According to hybrid DFT (HSE06), Cs2Na2HfTe4 (C222) has an energy of formation of -1.14 eV/atom.
According to DFT (r2SCAN), yttrium manganate (YMnO₃) (No. 11) has an energy of formation of -2.98 eV/atom.
According to HSEsol, Be7Se4S3 (C2) has an energy of formation of -1.06 eV/atom.
At the DFT (r2SCAN) level, Y₂Co₂H₉ (No. 12) shows an energy of formation of -0.40 eV/atom.
At the hybrid DFT (HSE06) level, CsLuBiF₇ (No. 63) shows an energy of formation of -3.28 eV/atom.
At the DFT-PBE level, Pr2O2(CO3) (Ama2) shows an energy of formation of -2.70 eV/atom.
At the DFT-PBE level, Ti₂ON (No. 123) shows an energy of formation of -2.02 eV/atom.
At the r2SCAN+rVV10 level, BaSrFe₂O₅ (No. 5) shows an energy of formation of -2.37 eV/atom.
According to DFT (r2SCAN), BaTe₂O₇ (No. 15) has an energy of formation of -1.55 eV/atom.
At the r2SCAN+U level, KNaO (No. 129) shows an energy of formation of -1.31 eV/atom.
At the r2SCAN+U level, K₂CoO₃ (No. 63) shows an energy of formation of -1.39 eV/atom.
According to DFT-PBE, Sr₂B₆O₁₁ (No. 5) has an energy of formation of -2.63 eV/atom.
According to DFT (r2SCAN), Ta₂Ni₃Ir₂Pt (No. 11) has an energy of formation of -0.56 eV/atom.
According to r2SCAN+D4, C₂H₄O₃Se (No. 2) has an energy of formation of -0.43 eV/atom.
At the DFT (r2SCAN) level, WReB (P4/mbm) shows an energy of formation of -0.25 eV/atom.
According to DFT-PBE, Co2O3 (R-3c) (no spin) has an energy of formation of -1.04 eV/atom.
Experimentally, Mg(OH)2 (P-3m1) has a formation enthalpy of -924.3 kJ/mol (at 298 K). According to rVV10, MDH (Mg(OH)₂) (No. 43) has an energy of formation of -1.81 eV/atom.
According to DFT (r2SCAN), Sr₂ThO₄ (No. 55) has an energy of formation of -3.47 eV/atom.
According to r2SCAN+D4, 1T-NbTe2 (P-3m1) has an energy of formation of -0.52 eV/atom.
At the DFT (r2SCAN) level, Sr₄HgCdSn₂ (No. 123) shows an energy of formation of -0.68 eV/atom.
According to r2SCAN+rVV10, RaMnO₂ (No. 63) has an energy of formation of -2.36 eV/atom.
According to r2SCAN+rVV10, Cs₂(N₃)Br (No. 123) has an energy of formation of -0.83 eV/atom.
At the r2SCAN+rVV10 level, PbAu₂Se₂ (No. 141) shows an energy of formation of -0.21 eV/atom.
At the DFT-PBEsol level, U₂PtC₂ (No. 139) shows an energy of formation of -0.27 eV/atom.
At the DFT (r2SCAN) level, KCu4AsTe (R3m) shows an energy of formation of -0.23 eV/atom.
According to DFT (r2SCAN), YOs₂Si₂ (No. 139) has an energy of formation of -0.78 eV/atom.
According to DFT (r2SCAN), FeCo₂NiB₄ (No. 25) has an energy of formation of -0.26 eV/atom.
At the r2SCAN+rVV10 level, Cr5Ga (C2/m) shows an energy of formation of -0.06 eV/atom.
At the r2SCAN+rVV10 level, RbFeBeAs₂ (No. 131) shows an energy of formation of -0.42 eV/atom.
Measurements on Pt3Ga (Pm-3m) find a formation enthalpy of -165 kJ/mol (powder, direct synthesis calorimetry at 1373 K). According to DFT (r2SCAN), Pt₃Ga (No. 123) has an energy of formation of -0.37 eV/atom.
At the DFT-PBE level, Ba2TlO (Cmme) shows an energy of formation of -1.41 eV/atom.
According to DFT-PBE, Ta₄WOsB₄ (No. 128) has an energy of formation of -0.65 eV/atom.